[PBE+D3(BJ)] antimony tritelluride (R-3m), at 6 GPa: mean atomic volume = 28.3 Å³/atom; vs experiment: Sb2Te3 (R-3m) at ambient pressure: volume = 31.97 Å³/atom (302 K, diffraction)
[HSE06@PBE] Mo4S3Se4Te (Pm), +1% uniaxial strain along [010]: calculated VBM–CBM gap = 0.99 eV
[DFT (LDA)] PdPtCo2O4 (C2/m), -1% biaxial strain in the (010) plane: DOS within ~0.2 eV of EF = 0.150 states/eV per atom, average in-plane stress (tensile positive) = -5.944 GPa
[PET-OMAD-S (machine-learned potential)] Hf2N2S (P6_3/mmc): mean atomic volume = 13.9 Å³/atom
[TPSS] Cd3Zn2Se4Te (Cm) (remark: doubtful: it includes the strain energy of another functional's geometry): formation energy per atom = -0.57 eV atom⁻¹
[GW (G₀W₀@LDA)] strontium zirconium oxide (P4mm), same cell size and shape as SrTiO3: calculated direct band gap = 5.541 eV
[DFT-PBE] indium sesquiselenide, sheet: average distance from each atom to its closest neighbor = 2.737 angstrom, z_max − z_min of the atomic positions = 6.457 angstrom, lattice parameter along the a axis = 4.007 angstrom, In-site bond length averaged over the 6 nearest neighbours = 2.830 angstrom
[DFT-PBE] corundum-type dititanium trioxide (R-3c), under biaxial strain of -1% in the (10-10) plane: strain energy = 2.242 meV atom⁻¹, average in-plane stress (tensile positive) = -3.329 GPa